Simulation summary

Hf-Zn-Ni-Al compound Hf$_2$ZnNi$_3$Al$_2$ [P$\bar{4}$m2] | DFT-PBEsol (remark: without LO-TO splitting) | maximum zone-center phonon frequency (no LO-TO splitting): 297 cm^-1
BeZn$_4$S$_5$ (beryllium zinc sulfide) [I$\bar{4}$m2] | PET-OMAD-S+D3(BJ) (machine-learned potential) | elastic modulus C$_{44}$: 52.59 GPa | Poisson's ratio ν$_H$ in the Hill approximation: 0.303 | v$_L$ (polycrystal): 5.796 km/s | shear sound speed (polycrystalline): 3.079 km/s | Debye temperature (elastic): 393.6 K
ScGaF$_6$ (scandium gallium fluoride) [Fm$\bar{3}$m] | DD-r²SCANH | calculated E$_{gap}$: 13.08 eV
BaInO6I [P312] | GAM (remark: doubtful) | directionally averaged hole effective mass (harmonic mean): 5.425 m_0
Co-Ag compound CoAg$_7$ [Fmmm] | MACE-MPA-0 (machine-learned potential) | bulk elastic modulus: 89 GPa
BiSeBr [P2$_1$/m], +3.38% shear strain between [010] and [100] | rVV10 | calculated direct gap E$_g$,dir: 1.210 eV [observed: BiSeBr (Pnma): smallest direct gap = 1.54 eV (film, room-temperature photoluminescence peak)]
Sn$_6$Si$_5$Ge [Cm] | MACE-MPA-0 (machine-learned potential) | formation energy from the elements: 0.11 eV atom⁻¹
Pb$_2$BiInS$_5$ (lead bismuth indium sulfide) [Cmc2$_1$] | r²SCAN+rVV10 | formation energy from the elements: -0.70 eV atom⁻¹
CrB4 [Immm], -1.6% uniaxial strain along [100] | DFT-r2SCAN | cell volume per atom: 7.3 Å³/atom [observed: unstrained CrB4 (Immm): volume = 7.48 Å³/atom (293 K, diffraction)]
ordered Mo$_{0.5}$W$_{0.5}$TiSi$_2$ [Pmm2] | DFT-PBEsol | cell volume per atom: 14.6 Å³/atom
rhombohedral NbKO$_3$, +2% biaxial strain in the (11-20) plane | DFT-PBEsol | calculated E$_{gap}$: 2.23 eV
Lu2In [P63/mmc] | DFT-HSE06 | average DOS within approximately ±0.2 eV of the Fermi level: 0.747 states/eV per atom
NiAs$_2$ (nickel arsenide) [C2/c] | DFT (LDA) | cell volume per atom: 16.7 Å³/atom [observed: NiAs2 (Pnnm): volume = 16.29 Å³/atom (diffraction)]
Sc$_2$ZrRu$_3$Si$_3$ (scandium zirconium ruthenium silicide) [Amm2] | mBEEF | average DOS within approximately ±0.2 eV of the Fermi level: 0.326 states/eV per atom
OsCs$_2$O$_2$Br$_4$ [C2/m] | r²SCAN+D3(BJ)-ATM | formation energy from the elements: -1.43 eV atom⁻¹
BCl3 [P63/m], at 1 GPa | HSE06+D3 | cell volume per atom: 24.9 Å³/atom [observed: BCl3 (P63/m) at ambient pressure: volume = 26.21 Å³/atom (diffraction)]
antiperovskite SnSr$_3$O [Pm$\bar{3}$m], -1.2% biaxial strain in the (001) plane | r²SCAN+SOC | strain energy per atom: 2.765 meV per atom | half-trace of the in-plane stress tensor (compression negative): -1.397 GPa
ordered AlP$_{0.4}$As$_{0.6}$ [C2] | GFN1-xTB (tight binding) | bulk elastic modulus: 68 GPa
VP [Pnma] | DFT-HSE06 | average DOS within approximately ±0.2 eV of the Fermi level: 0.283 states/eV per atom
Y2ScInN4 [Cmmm], +1.2% biaxial strain in the (001) plane | DFT-HSE06 | calculated direct gap E$_g$,dir: 1.842 eV
Tl$_2$SeBr$_6$ [I4/m] | TASK (remark: doubtful) | directionally averaged hole effective mass (harmonic mean): 7.458 m_0
Si2CN4 [Aea2], +1.5% shear strain between [001] and [100] | DFT-r2SCAN (remark: without LO-TO splitting) | maximum zone-center phonon frequency (no LO-TO splitting): 2336 cm^-1
CsLiPtF$_6$ (cesium lithium platinum fluoride) [P312] | DFT (LDA) | calculated direct gap E$_g$,dir: 2.664 eV
Sn$_7$S$_3$Se$_4$ [R3m] | optPBE-vdW (remark: doubtful: it includes the strain energy of another functional's geometry) | formation energy from the elements: -0.48 eV atom⁻¹